Simulation summary

formula  symmetry  expt.  method  remark  result
AgKTe2  I4/mmm, No. 139  -  r2SCAN+rVV10  -  average volume per atom 30.7 Å3/atom
Cs2MnO3  C2, No. 5  -  r2SCAN+U  -  ρ 4.58 g cm⁻³
Co4Ga2WZr  P4/mmm, No. 123  -  r²SCAN  -  E_form -0.27 eV/atom
IrOsTaZr  Pmmm, No. 47  -  GGA-PBE  -  average volume per atom 17.5 Å3/atom
Bi5Cl3O8Sr2  P4/mmm, No. 123  -  the learned potential PET-MAD, at its own relaxed structure and not DFT's  -  mean atomic volume of the MLFF-optimized structure 18.94 Å3/atom; MLIP formation energy (MLIP-relaxed structures) -1.798 eV/atom; ΔE_MLIP vs. competing phases (all phases MLIP-relaxed) 49 meV atom⁻¹
NpIr2  Fd-3m  ordered moment = 0.6 μB (polycrystal, for Np, 237Np Mössbauer hyperfine field)  r²SCAN  -  maximum local moment m_max 3.59 μB; saturation magnetisation μ_0M_s 0.77 T; unsigned degree of spin polarisation at EF 47 %; min(E_non-FM) − EFM 19 meV per magnetic atom
B2EuHfO6  R-3, No. 148  -  the Hubbard-I limit (on PBEsol, with multiplets scaled to measurement)  -  f-ion valence in the Hubbard-I approximation 2
LiNiSb2Tb  P4/nmm, No. 129  -  r²SCAN  4f moments left out  total magnetic moment per atom 0.00 μB/atom
MnO3V  R-3, No. 148  -  r2SCAN+rVV10  -  average volume per atom 10.3 Å3/atom
LaNi2Zn  Pnma, No. 62  -  GGA-PBE  -  E_form -0.32 eV/atom
Al3Gd2Si  R-3m, No. 166  -  r²SCAN  -  total magnetic moment per atom 0.00 μB/atom
EuGaPd2  Cmcm, No. 63  -  r²SCAN  -  E_form -0.74 eV/atom